First-principles data

PET-OMat-S (machine-learned potential) gives tetragonal sodium iron cobalt arsenide (Na₂FeCoAs₂) (P-4m2) a shear modulus (Hill average) of 28.54 GPa, a Young's modulus (Hill average) of 70.53 GPa, an elastic constant C11 of 101.9 GPa, an elastic constant C12 of 26.68 GPa, an elastic constant C13 of 28.89 GPa and an elastic constant C33 of 49.63 GPa.

SevenNet-0 (machine-learned potential) predicts that rhombohedral lutetium scandium telluride (LuScTe₂) (R-3m) has a shear modulus (Hill average) of 19.09 GPa, a Young's modulus (Hill average) of 51.50 GPa, an elastic constant C11 of 86.08 GPa, an elastic constant C12 of 32.66 GPa, an elastic constant C13 of 52.32 GPa and an elastic constant C33 of 63.86 GPa.

In experiments on WTe2 (Pmn21), the Young's modulus is 149.1 GPa (monolayer). rev-vdW-DF2 predicts that 2H-WTe2 (P63/mmc) has a shear modulus (Hill average) of 33.22 GPa, a Young's modulus (Hill average) of 78.24 GPa, an elastic constant C11 of 133.9 GPa, an elastic constant C12 of 25.87 GPa and an elastic constant C13 of 11.72 GPa.

MACE-MPA-0 (machine-learned potential) predicts that monoclinic titanium palladium nickel silicide (Ti₄PdNi₃Si₄) (Pm) has a shear modulus (Hill average) of 84.47 GPa, a Young's modulus (Hill average) of 215.8 GPa, a Poisson's ratio (Hill average) of 0.277, a longitudinal speed of sound in a polycrystal of 6.796 km/s, a transverse speed of sound in a polycrystal of 3.774 km/s and an elastic Debye temperature of 523.3 K.

PET-MAD-S 1.6 (machine-learned potential) predicts that monoclinic Ta₂Nb₃CN₄ (Cm) has a shear modulus (Hill average) of 207.6 GPa and a Young's modulus (Hill average) of 493.1 GPa.

PBE+D3(BJ) gives monoclinic lithium bismuth chloride (LiBiCl₄) (C2/m) a shear modulus (Hill average) of 8.49 GPa, a Young's modulus (Hill average) of 21.54 GPa and a Poisson's ratio (Hill average) of 0.269.

Experiment gives RuAl (Pm-3m) a shear modulus of 106 GPa (polycrystal, experimental column of Table 8), a Young's modulus of 271 GPa (polycrystal, experimental column of Table 8) and a Poisson's ratio of 0.28 (polycrystal, experimental column of Table 8). MACE-MPA-0 (machine-learned potential) gives B2 ruthenium aluminide a shear modulus (Hill average) of 120.6 GPa, a Young's modulus (Hill average) of 298.6 GPa, an elastic constant C11 of 354.8 GPa, an elastic constant C12 of 107.8 GPa, an elastic constant C44 of 118.7 GPa and a Poisson's ratio (Hill average) of 0.238.

MACE-MPA-0 (machine-learned potential) predicts that ilmenite-type ZnSnO3 (R-3) has a shear modulus (Hill average) of 38.25 GPa, a Young's modulus (Hill average) of 105.8 GPa, an elastic constant C11 of 265.6 GPa, an elastic constant C12 of 136.2 GPa, an elastic constant C13 of 89.18 GPa and an elastic constant C33 of 217.5 GPa.

PET-MAD-S 1.6 (machine-learned potential) gives Ag5CuIn2 (Pmm2) a shear modulus (Hill average) of 27.06 GPa and a Young's modulus (Hill average) of 73.16 GPa.

PET-OMat-S (machine-learned potential) gives tetragonal ruthenium cobalt titanium silicide (RuCoTiSi₆) (I4mm) a shear modulus (Hill average) of 65.16 GPa, a Young's modulus (Hill average) of 169.8 GPa, an elastic constant C11 of 169.1 GPa, an elastic constant C12 of 126.1 GPa, an elastic constant C13 of 116.4 GPa and an elastic constant C33 of 257.5 GPa.

SevenNet-l3i5 (machine-learned potential) predicts that monoclinic manganese iron nickel boride (Mn₄FeNiB₄) (C2/m) has a shear modulus (Hill average) of 81.06 GPa, a Young's modulus (Hill average) of 212.9 GPa, a Poisson's ratio (Hill average) of 0.313, a longitudinal speed of sound in a polycrystal of 6.532 km/s, a transverse speed of sound in a polycrystal of 3.408 km/s and an elastic Debye temperature of 546.1 K.

DFT-LDA predicts that monoclinic bismuth arsenide (Bi₇As₃) (Cm) has a shear modulus (Hill average) of 19.37 GPa and a Young's modulus (Hill average) of 50.55 GPa.

PET-OMat-S (machine-learned potential) gives Zr2TaCo3 (Cm) a shear modulus (Hill average) of 28.10 GPa, a Young's modulus (Hill average) of 79.30 GPa, a Poisson's ratio (Hill average) of 0.411, a longitudinal speed of sound in a polycrystal of 4.445 km/s, a transverse speed of sound in a polycrystal of 1.727 km/s and an elastic Debye temperature of 232.0 K.

r2SCAN meta-GGA gives trigonal cadmium mercury selenide (Cd₂HgSe₃) (P3m1) a shear modulus (Hill average) of 14.68 GPa, a Young's modulus (Hill average) of 40.20 GPa, an elastic constant C11 of 76.05 GPa, an elastic constant C12 of 41.44 GPa and an elastic constant C13 of 36.32 GPa.

PET-OMat-S (machine-learned potential) gives hexagonal Cr₂SbBi (P-6m2) a shear modulus (Hill average) of 36.79 GPa, a Young's modulus (Hill average) of 93.59 GPa, an elastic constant C11 of 104.3 GPa, an elastic constant C12 of 50.28 GPa, an elastic constant C13 of 53.98 GPa and an elastic constant C33 of 91.59 GPa.

MACE-MPA-0 (machine-learned potential) predicts that orthorhombic hafnium tin oxide (Hf₂Sn₃O₁₀) (Cmmm) has a shear modulus (Hill average) of 90.74 GPa and a Young's modulus (Hill average) of 233.6 GPa.

MEAM (force field) predicts that cubic Mn-Fe compound MnFe (Pm-3m) has a shear modulus (Hill average) of 73.11 GPa, a Young's modulus (Hill average) of 189.5 GPa, an elastic constant C11 of 210.1 GPa, an elastic constant C12 of 127.4 GPa, an elastic constant C44 of 107.0 GPa and a Poisson's ratio (Hill average) of 0.296.

GFN1-xTB (tight binding) gives orthorhombic In₃P₂As (Imm2) a shear modulus (Hill average) of 21.25 GPa, a Young's modulus (Hill average) of 57.25 GPa, a Poisson's ratio (Hill average) of 0.347, a Vickers hardness (empirical estimate) of 3.209 GPa, a longitudinal speed of sound in a polycrystal of 4.287 km/s and a transverse speed of sound in a polycrystal of 2.076 km/s.

DFT-LDA predicts that half-Heusler LiZnAs (F-43m) has a shear modulus (Hill average) of 47.44 GPa, a Young's modulus (Hill average) of 114.9 GPa, an elastic constant C11 of 118.5 GPa, an elastic constant C12 of 40.07 GPa and an elastic constant C44 of 53.89 GPa.

SevenNet-0+D3(BJ) (machine-learned potential) gives In2SeS (P-6m2) a shear modulus (Hill average) of 14.80 GPa, a Young's modulus (Hill average) of 39.30 GPa, an elastic constant C11 of 73.33 GPa, an elastic constant C12 of 34.72 GPa, an elastic constant C13 of 17.94 GPa and an elastic constant C33 of 59.61 GPa.

Experiment gives GaAs (F-43m) a shear modulus of 48.7 GPa, a Young's modulus of 118 GPa, a Poisson's ratio of 0.24, a longitudinal speed of sound of 5.24 km/s and a transverse speed of sound of 3.35 km/s (single crystal, 300 K, piezoelectrically active shear mode). GFN1-xTB (tight binding) predicts that GaAs (P63/mmc) has a shear modulus (Hill average) of 16.98 GPa, a Young's modulus (Hill average) of 46.88 GPa, an energy relative to the wurtzite structure of 250.4 meV/atom, a Poisson's ratio (Hill average) of 0.380, a longitudinal speed of sound in a polycrystal of 3.808 km/s and a transverse speed of sound in a polycrystal of 1.673 km/s.

Experiment gives BN (cubic, F-43m) a shear modulus of 409 GPa (isotropic average). Experiment gives BN (hexagonal, P63/mmc) a Young's modulus of 85.5 GPa (ceramic, 298 K, hot-pressed, parallel to pressing direction). DFT-LDA gives hexagonal boron nitride (P-6m2) a shear modulus (Hill average) of 97.90 GPa, a Young's modulus (Hill average) of 239.2 GPa, an elastic constant C11 of 924.6 GPa, an elastic constant C12 of 223.4 GPa and an elastic constant C13 of 0.43 GPa.

PET-OMAD-S (machine-learned potential) gives cubic Al₄PN₃ (P-43m) a shear modulus (Hill average) of 71.84 GPa, a Young's modulus (Hill average) of 187.1 GPa, an elastic constant C11 of 216.7 GPa, an elastic constant C12 of 128.1 GPa, an elastic constant C44 of 99.37 GPa and a Poisson's ratio (Hill average) of 0.302.

SevenNet-0 (machine-learned potential) gives orthorhombic beryllium zinc oxide (Be₃ZnO₄) (Amm2) a shear modulus (Hill average) of 78.96 GPa and a Young's modulus (Hill average) of 204.6 GPa.